Formula; Symmetry; Case; observed; Theory; Remark; Calculated direct band gap [eV]
TiSi2-type Al2Ru; -; -; -; GGA-PBEsol; doubtful: the gap is so narrow that the bands may be crossed or inverted; 1.220
InSbSe; Pm; 2D sheet, thickness 1 layer; -; HSE06+D3; -; 2.316
SbSeO; C2; sheet, 1 layer; -; rVV10; -; 1.337
LiNaSeO4; I-4; (100) facet, d_slab = 7.9 Å; -; HSEsol; -; 5.922
CsAgBr2; -; (100) film, about 10 Å thick, with Li for the outermost Ag; -; HSEsol; -; 4.447
AuLiC2; P-6m2; (11-20) facet, d_slab = 16.9 Å; -; GGA-PBEsol; -; 0.869
CdZn4SSe4; I-4m2; (100) surface, 4.0 Å film; -; GGA-PBEsol; -; 2.097
InSe3; P1; 2D sheet, thickness 1 layer; -; r2SCAN+D3(BJ)-ATM; -; 1.234
Cd6S2Se3Te; P31m; -; -; r²SCAN; -; 1.276
ZrSn2S6; P-31m; sheet, 2 layers; -; r2SCAN+D3(BJ); -; 1.257
SnPdScLi; F-43m; (110) facet, d_slab = 4.6 Å; -; HSE; -; 0.352
PdBaCl4; Pbcn; -; -; HISS; -; 4.019
AlScN2; P3m1; -; -; HSE12; -; 4.764
Cs2PbBr4; C2/m; (100) surface, 6.2 Å film; -; HSE; -; 4.171
CdZn3S4; Cm; (010) surface, 7.7 Å film; Cd0.25Zn0.75S (alloy, P63mc): band gap = 3.2 eV (film, optical absorption); HSE; -; 3.459
LiO; Pnma; (001) facet, d_slab = 12.3 Å; bulk LiO (P63/mmc): optical gap = 3.0 eV (powder, 295 K, UV/Vis diffuse reflectance); HSE12s; -; 4.322
Sn2Pb3SeTe4; I4/mmm; (100) facet, d_slab = 8.9 Å; -; r²SCAN; -; 0.745
PtS2Cl2; C2/m; 2D sheet, 2-layer; -; HSE06+D3; -; 1.392
Hg4MgTe5; R3m; (010) facet, d_slab = 6.9 Å; -; HSE; doubtful: the cell's symmetry or starting geometry may have kept it from a lower structure; 1.628
Hg2Cd2STe3; Cm; (010) facet, d_slab = 11.2 Å; -; GGA-PBEsol; -; 0.696
In2AgAsSe2; I-4m2; -; -; HISS+SOC; -; 0.796
ZnBaOS; Pca21; (100) facet, d_slab = 12.5 Å; -; GGA-PBEsol; -; 1.925
AgInSTe; Cc; (010) surface, 4.3 Å film; -; MS1; -; 2.009
Sr2CN2F2; P-3m1; (11-20) facet, d_slab = 8.0 Å; -; r2SCAN+D4; -; 3.344
SiP; R-3m; 2D sheet, thickness 1 layer; bulk SiP (Cmc21): band gap = 1.71 eV; LDA; -; 2.340
GaIrTiMg; F-43m; -; -; LDA; -; 1.118
Bi2Sr2O2Se3; C2/m; (010) facet, d_slab = 8.1 Å; -; HSE; -; 2.325
In3P2Sb; Cmc21; (110) surface, 12.7 Å film; -; HSE; -; 1.593
Ga3As2Sb; Cmc21; (110) facet, d_slab = 12.1 Å; -; HISS+SOC; -; 1.804
Mg2Cd2S3Te; P3m1; (11-20) surface, 4.2 Å film; -; sX-LDA; -; 3.146
Ge3As2P; C2/m; -; -; PBEsol+D3(BJ); -; 0.493
NbSe2Br2; C2/m; sheet, 2 layers; -; HISS+SOC; -; 2.404